{"formula": "rock-salt tin telluride", "case": "under biaxial strain of +2% in the (001) plane, other dimensions fixed", "xc": "mBJ", "calculated smallest direct gap [eV]": 0.231, "expt.": "unstrained SnTe (Fm-3m): band gap = 0.18 eV"}
{"formula": "triclinic ordered Sn₀.₂₅Ge₀.₂₅Si₀.₅O₂", "sg": "P1, No. 1", "case": "+1% equibiaxial strain in (001)", "xc": "HSE06@PBE", "calculated smallest direct gap [eV]": 4.902}
{"formula": "tetragonal ordered Sn₀.₂₅Si₀.₇₅O₂", "sg": "P-4, No. 81", "case": "cell parameters taken from GeSi₃O₈", "xc": "LDA", "calculated smallest direct gap [eV]": 4.143}
{"formula": "monoclinic CdZn₅S₃Se₃", "sg": "Cm, No. 8", "xc": "HSE06@PBE", "calculated smallest direct gap [eV]": 2.508}
{"formula": "LiCl", "sg": "P63mc", "case": "-2.4% biaxial strain in the (0001) plane, other dimensions held", "xc": "HSE06@PBE", "calculated smallest direct gap [eV]": 7.541, "expt.": "unstrained LiCl (rock salt, Fm-3m): band gap = 9.4 eV (mostly low-temperature values)"}
{"formula": "rhombohedral InGaS₃", "sg": "R3c, No. 161", "case": "-1.5% equibiaxial strain in (0001)", "xc": "PBE0", "calculated smallest direct gap [eV]": 2.197, "expt.": "unstrained InGaS3 (P61): band gap = 2.73 eV (imaging spectroscopic ellipsometry)"}
{"formula": "trigonal ordered Ga₀.₅Al₀.₅N", "sg": "P3m1, No. 156", "case": "-2% equibiaxial strain in (0001)", "xc": "HSE06@PBE", "calculated smallest direct gap [eV]": 4.159}
{"formula": "hexagonal SiC (silicon carbide)", "sg": "P6₃mc, No. 186", "case": "under biaxial strain of +1.6% in the (0001) plane, other dimensions fixed", "xc": "RPBE", "calculated smallest direct gap [eV]": 3.127, "expt.": "unstrained SiC (3C, F-43m): smallest direct gap = 6.0 eV (298 K)"}